{"compound": "sodalite-type Ca4Al6WO16", "space_group": "No. 217", "method": "MS2", "average volume per atom [Å^3/atom]": 15, "experiment": "volume 14.85 Å³/atom (diffraction)"}
{"compound": "CoB (cobalt monoboride)", "space_group": "No. 62", "method": "BEEF-vdW", "average volume per atom [Å^3/atom]": 8, "experiment": "volume 7.86 Å³/atom (diffraction)"}
{"compound": "Pt2Al3 intermetallic", "space_group": "No. 164", "method": "r2SCAN-L", "average volume per atom [Å^3/atom]": 16}
{"compound": "CsNbB2O6", "space_group": "Pmn21", "method": "BEEF-vdW", "average volume per atom [Å^3/atom]": 16, "experiment": "volume 14.58 Å³/atom (diffraction)"}
{"compound": "MnP-type PdGe", "space_group": "Pnma", "method": "HSEsol", "average volume per atom [Å^3/atom]": 16, "experiment": "volume 15.75 Å³/atom (diffraction)"}
{"compound": "KIn(TeO3)2", "space_group": "No. 62", "method": "r2SCAN meta-GGA", "average volume per atom [Å^3/atom]": 16, "experiment": "volume 16.01 Å³/atom (298 K, diffraction)"}
{"compound": "Li2Mo2O5(SeO3)2", "space_group": "No. 31", "method": "BLYP", "average volume per atom [Å^3/atom]": 14}
{"compound": "uranium ruthenium silicide (URu2Si2)", "space_group": "No. 139", "method": "HSE06+D3", "average volume per atom [Å^3/atom]": 16, "experiment": "volume 16.37 Å³/atom (diffraction)"}
{"compound": "CsErZnSe3", "space_group": "Cmcm", "method": "RPBE", "average volume per atom [Å^3/atom]": 33, "experiment": "volume 29.45 Å³/atom (153 K, diffraction)"}
{"compound": "HoRh2 intermetallic", "space_group": "No. 227", "method": "optB88-vdW", "average volume per atom [Å^3/atom]": 18, "experiment": "volume 17.06 Å³/atom (diffraction)"}
{"compound": "Fe2B2O5 (iron pyroborate)", "space_group": "No. 2", "method": "vdW-DF-cx", "average volume per atom [Å^3/atom]": 10}
{"compound": "cubic boron antimonide", "method": "DFT (PBE)", "average volume per atom [Å^3/atom]": 18}
{"compound": "Re2Al intermetallic", "space_group": "No. 139", "method": "vdW-DF2", "average volume per atom [Å^3/atom]": 15}
{"compound": "ErPt3", "space_group": "Pm-3m", "method": "r2SCAN+D4", "average volume per atom [Å^3/atom]": 17, "experiment": "volume 16.63 Å³/atom (diffraction)"}
{"compound": "sellaite (magnesium fluoride)", "method": "MACE-MPA-0 (a learned potential that was trained on PBE), at its own relaxed structure and not DFT's", "average volume per atom [Å^3/atom]": 11, "experiment": "volume 10.73 Å³/atom (diffraction)"}
{"compound": "Co2B (dicobalt boride)", "space_group": "No. 140", "method": "HSEsol", "average volume per atom [Å^3/atom]": 8, "experiment": "volume 8.85 Å³/atom (diffraction)"}
{"compound": "lithium palladium boride (Li2Pd3B)", "space_group": "No. 212", "method": "MS2", "average volume per atom [Å^3/atom]": 13, "experiment": "volume 12.83 Å³/atom (diffraction)"}
{"compound": "B2 YIr", "space_group": "Pm-3m", "method": "vdW-DF3-opt2", "average volume per atom [Å^3/atom]": 20, "experiment": "volume 19.65 Å³/atom (diffraction)"}
{"compound": "zircon-type ytterbium orthovanadate", "method": "rVV10", "average volume per atom [Å^3/atom]": 13, "experiment": "volume 12.87 Å³/atom (diffraction)"}
{"compound": "CsVO3", "space_group": "Pbcm", "method": "revTPSS", "average volume per atom [Å^3/atom]": 20, "experiment": "volume 19.11 Å³/atom (diffraction)"}
{"compound": "HgSO4 (mercuric sulfate)", "space_group": "No. 31", "method": "DFT (PBE)", "average volume per atom [Å^3/atom]": 14, "experiment": "volume 12.65 Å³/atom (diffraction)"}
{"compound": "Mg4Nb2O9", "space_group": "P-3c1", "method": "HSE06+D3", "average volume per atom [Å^3/atom]": 10, "experiment": "volume 10.79 Å³/atom (diffraction)"}
{"compound": "Fe7C3", "space_group": "Pnma", "method": "PBE+D3", "average volume per atom [Å^3/atom]": 9, "experiment": "volume 9.31 Å³/atom (diffraction)"}
{"compound": "Tl2Ba2CaCu2O8", "space_group": "I4/mmm", "method": "DFT (PBEsol)", "average volume per atom [Å^3/atom]": 14, "experiment": "volume 14.52 Å³/atom (diffraction)"}